- yttrium iridium silicide (YIrSi) (Pnma): r²SCAN highest mode slope 3.3 cm-1/GPa, highest mode Gruneisen parameter 1.40, least Gruneisen parameter of modes from 50 cm-1 1.34, bulk modulus 151 GPa
- spinel ZnCr2S4 (Fd-3m): r²SCAN highest mode slope 5.7 cm-1/GPa, highest mode Gruneisen parameter 1.41, least Gruneisen parameter of modes from 50 cm-1 -0.2, bulk modulus 96 GPa [experimental value: bulk modulus 96 GPa (300 K, synchrotron powder XRD in a diamond anvil cell with helium)]
- barium indium oxide (Ba₇In₃O₂) (Cmmm): r²SCAN highest mode slope 12.5 cm-1/GPa, highest mode Gruneisen parameter 1.64, least Gruneisen parameter of modes from 50 cm-1 0.8, bulk modulus 33 GPa
- grattarolaite (Fe₃O₃(PO₄)): r2SCAN+U highest mode slope 5.1 cm-1/GPa, highest mode Gruneisen parameter 0.72, least Gruneisen parameter of modes from 50 cm-1 -1.03, bulk modulus 153 GPa
- vanadium silicide (V₅Si₃) (P6₃/mcm): r²SCAN highest mode slope 4.2 cm-1/GPa, highest mode Gruneisen parameter 1.52, bulk modulus 178 GPa
- CaCoSi2O6 (C2/c): r2SCAN+U highest mode slope 5.4 cm-1/GPa, highest mode Gruneisen parameter 0.58, least Gruneisen parameter of modes from 50 cm-1 0.13, bulk modulus 114 GPa
- bismuth telluride (Bi₂Te) (P-3m1): r2SCAN+rVV10 highest mode slope 1.8 cm-1/GPa, highest mode Gruneisen parameter 0.40, least Gruneisen parameter of modes from 50 cm-1 -0.1, bulk modulus 33 GPa
- clinopyroxene CaZnGe₂O₆: r²SCAN highest mode slope 3.5 cm-1/GPa, highest mode Gruneisen parameter 0.43, least Gruneisen parameter of modes from 50 cm-1 0.2, bulk modulus 104 GPa
- magnesium tin sulfide (Mg₂SnS₄) (Pnma): r²SCAN highest mode slope 6.2 cm-1/GPa, highest mode Gruneisen parameter 0.84, least Gruneisen parameter of modes from 50 cm-1 -0.6, bulk modulus 54 GPa
- Tm2Ni2Al (Immm): r²SCAN highest mode slope 5.4 cm-1/GPa, highest mode Gruneisen parameter 1.77, least Gruneisen parameter of modes from 50 cm-1 1.2, bulk modulus 104 GPa
- niobium germanide (NbGe) (P2₁3): r²SCAN highest mode slope 2.8 cm-1/GPa, highest mode Gruneisen parameter 1.63, least Gruneisen parameter of modes from 50 cm-1 1.0, bulk modulus 170 GPa
- double perovskite Sr₂DySbO₆: r²SCAN highest mode slope 6.5 cm-1/GPa, highest mode Gruneisen parameter 1.28, least Gruneisen parameter of modes from 50 cm-1 0.4, bulk modulus 148 GPa